First-principles data

compound & symmetry & case & measured & theory & remark & result \\
\hline
ordered Ge0.0625Si0.9375 & No. 1 & - & - & hybrid DFT (HSE06) & - & magnetic moment 0.00 μB per atom \\
Li4Sr4Sb3As & No. 6 & - & - & the study of doping limits (r²SCAN, against HSE06's band edges) & - & p-type dopability limit above the valence band edge -0.82 eV; n-type pinning energy below the CBM -0.21 eV \\
Co3IrSi8 & Pm-3m & (111) surface, no spin & - & DFT (r2SCAN) & - & specific surface energy 1.48 J m⁻² \\
Mn4As3Te & Cmmm & - & - & DFT (r2SCAN) & - & G 39 GPa; E-modulus 98 GPa \\
Tl6HgTcP8O16F16 & No. 12 & (010) surface & - & r²SCAN+rVV10 & perhaps lowered by a distortion & specific surface energy 1.34 J m⁻² \\
Pr2CuO4 & No. 64 & - & Pr2CuO4 (I4/mmm): volume 13.69 Å³/atom (diffraction) & DFT (r2SCAN) & - & average volume per atom 13.3 Å3/atom \\
TaNiBe & No. 129 & - & - & DFT (r2SCAN) & - & calculated band-gap energy 0.00 eV \\
ZnBe3Te4 & P3m1 & - & - & r²SCAN+rVV10, harmonic & - & min ω_opt(Γ) (r2SCAN, < 0 if imaginary) 19 1/cm; highest Γ-point phonon frequency without LO-TO splitting (r2SCAN) 499 1/cm; r2SCAN minimum phonon frequency ω_min over cell-doubling modes (< 0 if imaginary) 9 1/cm; r²SCAN minimum phonon frequency (negative if imaginary, otherwise set to 0) 0 1/cm; highest phonon frequency calculated with r2SCAN 506 1/cm; mean phonon wavenumber at the r²SCAN level 239 1/cm \\
Mo3MnSi8 & C2/m & - & - & DFT (r2SCAN) & - & G 175 GPa; E-modulus 409 GPa \\
GaAlS3 & No. 164 & spin-restricted & - & r²SCAN+rVV10 & - & E_form -1.02 eV per atom \\
CuTa12Mo11O48 & C2 & - & - & PBE0 & the magnetic order is undecided & maximum local magnetic moment 1.64 Bohr magnetons; saturation magnetization 0.04 T; lowest energy among non-FM spin configurations, referenced to FM -104 meV per magnetic atom \\
Ca5Ni2O9 & No. 150 & - & - & r²SCAN+U+rVV10 & - & G 59 GPa; E-modulus 151 GPa \\
CaGa2Te4 & No. 82 & (211) surface & - & DFT (r2SCAN) & - & specific surface energy 0.34 J m⁻² \\
Zr12Sn2RuO28(PO4) & No. 121 & - & - & DFT (r2SCAN) & - & maximum local magnetic moment 3.00 Bohr magnetons; saturation magnetization 0.00 T; lowest energy among non-FM spin configurations, referenced to FM -3 meV per magnetic atom \\
NiScTe2 & No. 53 & - & - & DFT (r2SCAN) & - & E_form -0.85 eV per atom \\
Cs3NdO3 & No. 12 & - & - & r²SCAN+rVV10 & - & density 5.12 g/cm³; E_compound − E_competing phases 78 meV/atom \\
HfV2O7 & No. 194 & - & - & hybrid DFT (HSE06) & - & calculated band-gap energy 4.05 eV \\
Ba7Ru8O32 & P1 & - & - & DFT (r2SCAN) & the magnetic order is undecided & magnetic moment 0.13 μB per atom \\
Rh2(TeO3)3 & P63/m & - & - & DFT (r2SCAN) & - & E_form -0.92 eV per atom \\
Sb8Te & No. 164 & - & - & r²SCAN+D4 & - & magnetic moment 0.00 μB per atom \\
TiNbC & No. 156 & - & - & DFT (r2SCAN) & - & E_form -0.63 eV per atom \\
Ga6SbIO14F2 & No. 1 & - & - & optB86b-vdW & - & E_form -1.66 eV per atom \\
In2GeS4 & No. 74 & (013) surface & - & r²SCAN+rVV10 & - & specific surface energy 0.47 J m⁻² \\
Mg23SnTe18S6 & No. 38 & - & - & HSEsol & - & E_form -1.07 eV per atom \\
GdCuO3 & R-3c & - & - & DFT (r2SCAN) & - & maximum local magnetic moment 6.86 Bohr magnetons; saturation magnetization 0.00 T; lowest energy among non-FM spin configurations, referenced to FM -62 meV per magnetic atom \\
Li5B6C6 & No. 162 & (0001) surface, slab: large & - & the study of adsorption in BEEF-vdW (on RPBE's structures) & - & σ_BEEF-vdW(ΔE_ads(H)) 0.10 eV; BEEF-vdW ensemble spread in ΔE_ads(CH3) 0.16 eV; σ_BEEF-vdW(ΔE_ads(H) − ΔE_ads(CH3)) 0.14 eV \\
Na3TlLa4Se8 & No. 166 & - & - & QSGW & - & calculated band-gap energy 2.67 eV \\
Gd2Hf2O7 & Fd-3m & (110) surface & - & DFT (r2SCAN) & - & specific surface energy 1.46 J m⁻² \\
CaIr2Si2 & No. 139 & (001) surface, slab: large & - & DFT (r2SCAN) & - & CO adsorption energy (r2SCAN) -1.18 eV \\
UNbC2 & No. 166 & - & - & DFT (r2SCAN) & - & density 11.30 g/cm³; E_compound − E_competing phases -72 meV/atom; cohesion energy 7.33 eV per atom; density of states at the Fermi level 0.73 per eV per atom \\
TiWO5 & No. 4 & - & - & DFT (PBEsol) & - & calculated min. direct gap 1.64 eV \\
BiSbO2F2 & No. 62 & - & - & r²SCAN+rVV10 & - & average volume per atom 14.3 Å3/atom \\